Mn2CoPdGe2 (space group P-6m2, No. 187), on the lattice of Mn2CoNiGe2; PBE; magnetic moment per atom: 0.9 μB per atom
L12 TiPd3, on the lattice of FePd3; PBE; mean distance to the closest neighbouring atom: 2.749 angstrom; average distance from the Ti site to its 12 nearest neighbors: 2.749 angstrom
ScInSi2O7 (space group C2/c, No. 15); AM05; average electron effective mass: 0.47 m0
V2WMoS8 (space group P-6m2, No. 187), -2% uniaxial strain along [1-100]; PBE+D3(BJ); atomic volume: 17 Å^3/atom
TaVH (space group Cm), -2% biaxial strain in the (001) plane; PBEsol; atomic volume: 11 Å^3/atom
Th2Sn3Bi3 (space group R-3m, No. 166), +3% uniaxial strain along [0001]; PBEsol (remark: doubtful); D(E) averaged from about 0.2 eV below to about 0.2 eV above EF: 0.667 states/eV per atom; strain energy: 5.834 meV per atom
cubic Laves phase Au2Na, on the lattice of Au2Bi; PBEsol; compression modulus: 64 GPa
ZrCo6Ge6 (space group P6/mmm, No. 191); PW91; D(E) averaged from about 0.4 eV below to about 0.4 eV above EF: 0.757 states/eV per atom
BiPSeTe2 (space group R3m, No. 160); HSE06 (remark: doubtful: the gap is so narrow that the bands may be crossed or inverted); calculated bandgap energy: 0.0 eV
PbTi2SnO6 (space group P4/mmm, No. 123); MACE-MPA-0 (machine-learned potential); shear modulus (VRH average): 86.24 GPa; Young's modulus (Voigt–Reuss–Hill average): 223.3 GPa; elastic stiffness c11: 292.2 GPa; elastic stiffness c12: 125.5 GPa; elastic stiffness c13: 126.0 GPa; elastic stiffness c33: 293.1 GPa
MgZnO2 (space group I-42d, No. 122), -1% biaxial strain in the (100) plane; PBEsol; frequency of the lowest Γ-point optical mode (negative values denote imaginary frequencies): 149.3 cm-1; mean clamped-ion dielectric constant: 3.757; polarization-averaged long-wavelength refractive index: 1.938
ReNiBi (space group F-43m, No. 216); PBE; D(E) averaged from about 0.2 eV below to about 0.2 eV above EF: 1.168 states/eV per atom; avg. Fermi velocity vF: 2.616 10⁵ m/s; spin polarisation near the Fermi level: -49.57 %; largest local spin magnetic moment μ_spin: 1.645 μB
Al5P3As2 (space group R3m, No. 160), +3% biaxial strain in the (0001) plane; PBE+D3(BJ); harmonic mean of the directional hole effective masses: 0.297 m0
NbAs (space group Fm-3m, No. 225); r2SCAN+rVV10; calculated bandgap energy: 0.0 eV; vs expt.: NbAs (I41md): band gap 0 eV (a metal, no gap)
paramelaconite (Cu4O3); PET-OMat-S (machine-learned potential); atomic volume: 12 Å^3/atom; vs expt.: volume 12.09 Å³/atom (diffraction)
Nb3CrN4 (space group Imm2), -1% biaxial strain in the (010) plane; RPBE (remark: doubtful: it includes the strain energy of another functional's geometry); strain energy: 18.40 meV per atom
PbGeS2Se2, 2D sheet, +2.4% biaxial strain in its plane; PBE; work function: 6.1 eV
w-InN; LDA (remark: without LO-TO splitting); top zone-centre optical mode: 577 cm-1; vs expt.: InN (F-43m): highest zone-centre phonon 457 cm⁻¹ (film, Raman scattering)
FePdSi4 (space group R-3m, No. 166); PBEsol; D(E) averaged from about 0.2 eV below to about 0.2 eV above EF: 0.397 states/eV per atom
MoTe2, 2D sheet, -0.75% uniaxial strain in its plane, at right angles to a shortest lattice vector; LDA; work function: 4.7 eV
Ba2AgSb (space group Fm-3m, No. 225), +1.5% biaxial strain in the (001) plane; optB88-vdW; frequency of the lowest Γ-point optical mode (negative values denote imaginary frequencies): 59.83 cm-1
Pb6OTe5 (space group C2/m, No. 12), +2.4% biaxial strain in the (001) plane, other dimensions held; GFN1-xTB (tight binding); strain energy: 23.03 meV per atom; half-trace of the in-plane stress tensor (compression negative): 5.387 GPa
KNi2ZnF7 (space group Imma); PBE+U; ΔEf: -2.5 eV per atom
CoNiO2 (space group P2/m), +0.8% biaxial strain in the (100) plane; PBE; lattice parameter a: 3.007 angstrom; cell parameter along the b axis: 2.919 angstrom; cell length c: 4.287 angstrom; ρ: 6.602 g/cm3; mean distance to the closest neighbouring atom: 2.095 angstrom; shortest bond length from Co to its first coordination sphere: 2.095 angstrom
Pb4SSeTe2 (space group Pm, No. 6); rev-vdW-DF2; ρ: 7.817 g/cm3; mean distance to the closest neighbouring atom: 3.022 angstrom; lattice parameter a: 4.534 angstrom; cell parameter along the b axis: 4.459 angstrom; cell length c: 12.56 angstrom; β (conventional cell): 90.18 degrees
fcc Fe (space group Fm-3m); PET-OMat-S (machine-learned potential) (remark: not the ground state); longitudinal wave speed cL in a polycrystal: 5.147 km/s; transverse elastic wave velocity in the polycrystal: 3.326 km/s; elastic Debye temperature θD: 498.9 K; vs expt.: Fe (Im-3m): longitudinal speed of sound 5950 m/s (298 K, electrolytic iron), Debye temperature 453 K (calorimetric, fitted to heat capacity curve); Fe (α, Im-3m): transverse speed of sound 3.24 km/s (298 K)
TiNiGe2Si2 (space group C2); PET-OMat-S (machine-learned potential) (remark: without LO-TO splitting); top zone-centre optical mode: 398 cm-1
wurtzite SiGe (space group P63mc), -2.4% biaxial strain in the (0001) plane; PBEsol; calculated minimum direct band gap: 0.831 eV
LiFeO2 (space group P6_3mc, No. 186), +1.5% biaxial strain in the (0001) plane, other dimensions held; PBE (remark: not the ground state; doubtful); D(E) averaged from about 0.2 eV below to about 0.2 eV above EF: 0.519 states/eV per atom
BaAl2ZrO6 (space group R32, No. 155); PBE; calculated minimum direct band gap: 3.095 eV
Li2P3 (space group C2/m), at 3 GPa; PET-OMat-S+D3(BJ) (machine-learned potential); atomic volume: 17 Å^3/atom
Zr3Te2S (space group R32, No. 155); PET-OMat-S (machine-learned potential) (remark: without LO-TO splitting); top zone-centre optical mode: 242 cm-1